YRu2Ge2 (I4/mmm): calculated and measured properties

Lattice constant c. Experiment gives 9.837 Å (CeAl2Ga2 type). Calculations give 9.803 Å with r2SCAN meta-GGA and 9.794 Å with DFT (PBEsol).

Lattice constant a. Measurements give 4.225 Å (CeAl2Ga2 type). Calculations give 4.205 Å with DFT (PBEsol) and 4.242 Å with r2SCAN meta-GGA.

Volume. Measurements give 17.56 Å³/atom (diffraction). Calculations give 17.58 Å³/atom with WC, 16.91 Å³/atom with DFT-LDA, 18.3 Å³/atom with LAK, 17.28 Å³/atom with PET-OMAD-S (machine-learned potential), 17.32 Å³/atom with DFT (PBEsol), 17.96 Å³/atom with DFT (PBE), 18.19 Å³/atom with MACE-MPA-0 (machine-learned potential), 17.52 Å³/atom with HSE06 hybrid DFT, 17.48 Å³/atom with r2SCAN+rVV10, 17.94 Å³/atom with PET-OMat-S (machine-learned potential), 17.64 Å³/atom with r2SCAN meta-GGA and 17.34 Å³/atom with HISS.